Calculated properties

We ran r²SCAN on AgRhS2 [P21/m] and found that its V_zz(Ag) is -20.5 ×10²¹ V/m², its asymmetry parameter of the electric field gradient at Ag is 0.02, its V_zz(Rh) is 4.98 ×10²¹ V/m² and its asymmetry parameter of the electric field gradient at Rh is 0.02.

We ran r²SCAN on the niobium iron silicide Nb4Fe4Si7 [I4/mmm] and found that its plasma frequency is 2.15 eV, its RMS Fermi velocity is 2.16 ×10⁵ m/s, its ρλ is 25.3 ×10⁻¹⁶ Ω m², its lowest free-carrier plasma energy is 2.04 eV, its maximum plasma frequency is 2.36 eV and its resistivity × MFP along the best axis is 22.6 ×10⁻¹⁶ Ω m².

We ran r2SCAN+rVV10 on the cesium rubidium neptunium bromide CsRbNpBr6 [P-31c] and found that its magnetic moment on the neptunium atom is 2.97 Bohr magnetons.

When antifluorite FeLi5O4 is calculated with r2SCAN+U, the cell volume per atom is 10 Å3/atom. When it is measured, the volume is 9.72 Å³/atom (diffraction).

When the cesium gadolinium zinc sulfide CsGdZnS3 [Cmcm] is calculated with r2SCAN+rVV10, the E_hull is 0.0 meV atom⁻¹, the atomization energy per atom is 4.43 eV/atom and the ρ_calc is 4.61 g/cc.

When LaMgAl4 [P6/mmm] is calculated with r²SCAN, the La 5d PDOS at E_F (states/eV/La atom) is 0.61, the La 4f PDOS at E_F (states/eV/La atom) is 0.050 and the Al 3p PDOS at E_F (states/eV/Al atom) is 0.27.

We ran r2SCAN+rVV10 on C36H44 [P-1] and found that its bulk elastic modulus is 14 GPa.

When the calcium gallium fluoride CaGaF5 [C2/c] is calculated with r²SCAN, the E_hull is 0.0 meV atom⁻¹, the atomization energy per atom is 4.81 eV/atom and the ρ_calc is 3.48 g/cc.

When the Au-Ga-Sn compound Au5GaSn [P4/mmm] is calculated with r²SCAN, the perceptual lightness L* is 91, the CIE a* is -2, the CIELAB b* is 10 and the CIE 1976 a,b chroma is 10.

We ran r²SCAN on the calcium neptunium zirconium oxide CaNpZrO6 [P-31c] and found that its c-axis hole effective mass is 49 m₀.

When Cu6GeSi [P4/mmm] is calculated with r²SCAN, the cell volume per atom is 12 Å3/atom.

When the Ti-Ta-V-Rh compound TiTaVRh [P4mm] is calculated with r²SCAN, the bandwidth of hyperbolic dispersion is 0.00 eV and the average imaginary part of the interband relative permittivity (800–2500 nm) is 61.

We ran r²SCAN on the Co-Zn compound CoZn4 [I4/m] and found that its magnetization M is 0.2 Bohr magnetons per atom.

We ran r²SCAN on TiPdIn [P63/mmc] and found that its Bader partial charge averaged over Ti sites is 1.17 e, its Bader partial charge averaged over Pd sites is -1.16 e and its Bader partial charge averaged over In sites is -0.01 e.

When CoPtSbO6 [P-31c] is calculated with r2SCAN+U, the calculated band gap of the insulating spin channel is 2.80 eV.

When TiMn2GaC2 [P63/mmc] is calculated with r²SCAN, the interband contribution to ε_2 at 3 eV is 18 and the interband contribution to ε_2 at 5 eV is 12.

When the Li-Sn compound LiSn [P2/m] is calculated with r²SCAN, the plasma frequency is 6.50 eV, the RMS Fermi velocity is 11.3 ×10⁵ m/s, the ρλ is 13.9 ×10⁻¹⁶ Ω m², the lowest free-carrier plasma energy is 4.41 eV, the maximum plasma frequency is 7.87 eV and the resistivity × MFP along the best axis is 10.1 ×10⁻¹⁶ Ω m².

We ran r²SCAN on Zr2Pd2Al [C2/c] and found that its Zr 4d electron count per atom (filled states) is 2.9, its barycentre of the filled part of the Zr 4d band referenced to the Fermi energy is -1.99 eV, its Pd 4d electron count per atom (filled states) is 9.2, its barycentre of the filled part of the Pd 4d band referenced to the Fermi energy is -3.89 eV, its Al 3p electron count per atom (filled states) is 2.5 and its barycentre of the filled part of the Al 3p band referenced to the Fermi energy is -2.59 eV.

When the Mg-In-Sn compound Mg3In2Sn4 [C2/m] is calculated with r²SCAN, the minimum Mg–Sn interatomic distance is 3.12 Å and the minimum In–Sn interatomic distance is 3.17 Å.

We ran r²SCAN on the Mg-Pd-Cu compound Mg3PdCu [Cmcm] and found that its modulus of rigidity (G) is 34.1 GPa, its E-modulus is 87.7 GPa, its Poisson's ratio ν is 0.29, its ρ_calc is 4.79 g/cc, its bulk modulus B is 67.1 GPa and its universal elastic anisotropy index is 2.8.

We ran r²SCAN on Co3Ni3Rh2 [Pmmn] and found that its nearest-neighbour Ni–Ni distance is 2.42 Å, its minimum Co–Ni interatomic distance is 2.47 Å and its minimum Co–Rh interatomic distance is 2.51 Å.

When lanthanum yttrium sulfide [Pnma] is calculated with r2SCAN + SOC, the energy separation of the spin-split valence bands is 0.00 meV, the valence-band spin-splitting coefficient α is 0.00 eV Å, the CB spin splitting is 0.00 meV and the coefficient α of the linear-in-k spin splitting in the conduction band is 0.00 eV Å.

We ran r²SCAN on the Ca-Au-In compound CaAuIn2 [Cmcm] and found that its V_zz(Ca) is 2.07 ×10²¹ V/m², its asymmetry parameter of the electric field gradient at Ca is 0.73, its Ca quadrupolar coupling magnitude is 2.04 MHz, its highest pure quadrupole resonance frequency of calcium is 0.413 MHz, its V_zz(In) is 5.42 ×10²¹ V/m² and its asymmetry parameter of the electric field gradient at In is 0.56.

When CuNa5O2Se [P4/mmm] is calculated with r2SCAN shifted to the HSE06 gap, the E_onset (direct absorption, α = 1/μm) is 3.41 eV, the calculated absorption onset energy minus bandgap is 0.50 eV, the E_onset (direct absorption, α = 10/μm) is 4.51 eV, the direct-transition absorption coefficient α(589 nm) is 0.00 per μm and the maximum theoretical PV efficiency for a 0.5-micrometer-thick absorber (direct absorption only) is 1.6 %.